DFT results

Ba₂LuAsO₆ [Fm3̄m] / DFT (r2SCAN) / atomic volume: 13.5 Å3/atom
Ta₂PtPd [Cmmm], (001) biaxial strain, ε = +1.5% / BEEF-vdW / atomic volume: 16.9 Å3/atom
Mg2Ga [P63/mmc] / PBEsol+D3 / atomic volume: 19.5 Å3/atom; vs experiment: Mg2Ga (P-62c): volume = 20.15 Å³/atom (diffraction)
BiTiO3 [R-3c] / SCAN+rVV10 / atomic volume: 12.0 Å3/atom
Cu2CdGeSeSTe2 [Cm] / DFT (r2SCAN) / atomic volume: 24.9 Å3/atom
Y₂LuGaN [P4/mmm] / OFR2 / atomic volume: 20.2 Å3/atom
HgGa₂Se₂Te₂ [C2] / DFT (LDA) / atomic volume: 27.7 Å3/atom
Zr3AlC [Pm-3m] / LAK / atomic volume: 18.9 Å3/atom
Sc₆AlGaSi₄ [C2/m] / DFT-PBEsol / atomic volume: 18.2 Å3/atom
CdZn₂S₂Se [C222], (001) biaxial strain, ε = +1.5% / DFT-PBEsol / atomic volume: 20.0 Å3/atom
NiAs-type PtSn [P6₃/mmc], (0001) biaxial strain, ε = -0.75% / revTPSS / atomic volume: 19.7 Å3/atom; vs experiment: unstrained PtSn (P63/mmc): volume = 19.91 Å³/atom (diffraction)
InAl₅AsSb₅ [P3m1], pressurized to 3 GPa / PET-OMat-S+D3(BJ) (machine-learned potential) / atomic volume: 27.6 Å3/atom
PNO₂F₆ [Cmmm], pressurized to 2 GPa / r²SCAN+D3(BJ) / atomic volume: 10.7 Å3/atom
Sc₂ZnAl [P4/mmm], (110) biaxial strain, ε = +3% / SG4 / atomic volume: 19.4 Å3/atom
NaSe [P1̄] / DFT (r2SCAN) / atomic volume: 27.6 Å3/atom
CdAs₂ [Pna2₁] / DFT (LDA) / atomic volume: 26.2 Å3/atom
In₄P₃Sb [Pmm2] / DFT (LDA) / atomic volume: 26.7 Å3/atom
AgCd2AlTe4 [I-42m] / DFT (r2SCAN) / atomic volume: 32.9 Å3/atom
Cs2KCuF6 [Fm-3m], -1.6% biaxial strain in the (111) plane / MACE-MPA-0 (machine-learned potential) / atomic volume: 18.6 Å3/atom
TiS [I4₁md] / CHGNet 0.3.0 (machine-learned potential) / atomic volume: 14.9 Å3/atom; vs experiment: TiS (R-3m): volume = 14.86 Å³/atom (diffraction)
HfAu₂CuZn₂ [C2/m] / SevenNet-l3i5 (machine-learned potential) / atomic volume: 16.6 Å3/atom
KPtO₆I [P312], (112̄0) biaxial strain, ε = +1.5% / SCAN+rVV10 / atomic volume: 15.5 Å3/atom
WSi [P213] / DFT (r2SCAN) / atomic volume: 14.4 Å3/atom
RbNaGe2H6 [Pm] / DFT (LDA) / atomic volume: 14.5 Å3/atom
SnPbSeTe [C2] / PET-OMat-S (machine-learned potential) / atomic volume: 32.3 Å3/atom
BaSr₂In₃Sn₃H₃ [R3] / hybrid DFT (HSE06) / atomic volume: 25.5 Å3/atom
Ga2Al5As5Bi2 [R3m] / DFT (r2SCAN) / atomic volume: 25.2 Å3/atom
V₂InN [R3̄m] / HSE03 / atomic volume: 13.0 Å3/atom
Ga3AlN4 [P-43m], +2.4% biaxial strain in the (001) plane / DFT (r2SCAN) / atomic volume: 11.4 Å3/atom
Ga3AlN2P2 [Amm2] / hybrid DFT (HSE06) / atomic volume: 15.3 Å3/atom
Nb₂GaC [R3m] / vdW-DF2 / atomic volume: 15.5 Å3/atom
SrGa₂O₄ [C2] / MACE-MPA-0 (machine-learned potential) / atomic volume: 15.3 Å3/atom; vs experiment: SrGa2O4 (P21/c): volume = 14.42 Å³/atom (diffraction)